DFT results

## CrO2 [I4/m]
r2SCAN results
cell volume per atom: 12 Å³/atom
observed: CrO2 (P42/mnm): volume 9.50 Å³/atom (diffraction)

## KCaMoReO8 [P2/c]
r2SCAN results
cell volume per atom: 15 Å³/atom